{"formula": "AsBi2In2Lu", "sg": "P-6m2, #187", "case": "external pressure of 0.5 GPa", "xc": "DFT (PBE)", "density of electronic states g(E) within roughly 0.2 eV on either side of the Fermi level [states/eV per atom]": 0.054}
{"formula": "FeCoMnNi", "sg": "Pmmm", "case": "-1% uniaxial strain along [100]", "xc": "PET-OMat-S (machine-learned potential)", "mean atomic volume [A^3/atom]": 10.8}
{"formula": "AlNO4", "sg": "P3121, #152", "case": "strained +3% in shear between [0001] and [1-100]", "xc": "GLLB-SC", "CBM effective mass [m0]": 0.66}
{"formula": "C2SiTi", "sg": "P-6m2, #187", "xc": "r2SCAN meta-GGA", "remark": "doubtful: it includes the strain energy of another functional's geometry", "ΔEf [eV/atom]": 0.19}
{"formula": "Si7Sn", "sg": "Amm2, #38", "xc": "GFN1-xTB (tight binding)", "remark": "without LO-TO splitting", "highest Γ-point phonon frequency [cm^-1]": 461}
{"formula": "InGaAsP", "sg": "Cm", "case": "-3% biaxial strain in the (010) plane, other dimensions held", "xc": "DFT (PBEsol)", "directionally averaged hole effective mass (harmonic mean) [m0]": 0.121, "E_strain [meV per atom]": 24.03, "half-trace of the in-plane stress tensor (compression negative) [GPa]": -5.572}
{"formula": "defect chalcopyrite Al2HgTe4", "xc": "r2SCAN meta-GGA", "mass density [g cm⁻³]": 5.505, "average nearest-neighbour interatomic distance [Å]": 2.668, "a-axis length [Å]": 6.230, "lattice parameter c [Å]": 11.89, "mean bond length between the Al site and its 4 nearest neighbours [Å]": 2.638, "experimental value": "density 5.81 g/cm³ (defect chalcopyrite (uncertain)), a = 6.004, c = 12.11 Å (defect chalcopyrite (uncertain), 298 K)"}
{"formula": "1T-palladium ditelluride", "case": "(0001) biaxial strain, ε = +2.4%", "xc": "CHGNet 0.3.0 (machine-learned potential)", "remark": "without LO-TO splitting", "highest Γ-point phonon frequency [cm^-1]": 145}
{"formula": "lithium zinc nitride", "sg": "P-43m, #215", "xc": "DFT-LDA", "mean atomic volume [A^3/atom]": 9.6, "experimental value": "LiZnN (F-43m): volume 9.67 Å³/atom (diffraction)"}
{"formula": "zinc-blende ZnSe", "sg": "F-43m, #216", "xc": "GW (G₀W₀@PBE)", "calculated minimum direct energy gap [eV]": 2.404, "experimental value": "band gap 2.58 eV (sphalerite, at Γ)"}
{"formula": "zinc-blende indium(III) phosphide", "xc": "RPBE", "bulk modulus K [GPa]": 54, "experimental value": "bulk modulus 72.7 GPa"}
{"formula": "NbO6Pb2Zr", "sg": "P4/mmm, #123", "xc": "LAK", "density of electronic states g(E) within roughly 0.2 eV on either side of the Fermi level [states/eV per atom]": 0.418}
{"formula": "beta-HgS", "sg": "F-43m", "xc": "CHGNet 0.3.0 (machine-learned potential)", "mean atomic volume [A^3/atom]": 27.0, "experimental value": "volume 25.05 Å³/atom (diffraction)"}
{"formula": "MoS8W3", "sg": "Imm2, #44", "case": "(010) biaxial strain, ε = +2.25%", "xc": "PET-OMAD-S+D3(BJ) (machine-learned potential)", "E_strain [meV per atom]": 15.80, "half-trace of the in-plane stress tensor (compression negative) [GPa]": 6.576}
{"formula": "alpha-tin", "sg": "Fd-3m, #227", "xc": "DFT-LDA", "density of electronic states g(E) within roughly 0.2 eV on either side of the Fermi level [states/eV per atom]": 0.029, "modulus of rigidity (Hill average) [GPa]": 27.76, "E_Hill [GPa]": 69.26, "elastic tensor component C11 [GPa]": 72.33, "elastic tensor component C12 [GPa]": 32.40, "elastic tensor component C44 [GPa]": 34.61, "experimental value": "C11 69 GPa (inelastic neutron scattering), C12 29.3 GPa (gray tin), C44 36.2 GPa (inelastic neutron scattering); Sn (β (tetragonal), I41/amd): Young's modulus 44 GPa; Sn (β, I41/amd): shear modulus 18.4 GPa (293 K)"}
{"formula": "NbP2Ta", "sg": "P4/mmm, #123", "xc": "PET-MAD-S 1.6 (machine-learned potential)", "elastic tensor component C11 [GPa]": 207.8, "elastic tensor component C12 [GPa]": 232.6, "elastic tensor component C13 [GPa]": 75.51, "elastic tensor component C33 [GPa]": 366.2, "elastic tensor component C44 [GPa]": -7.39}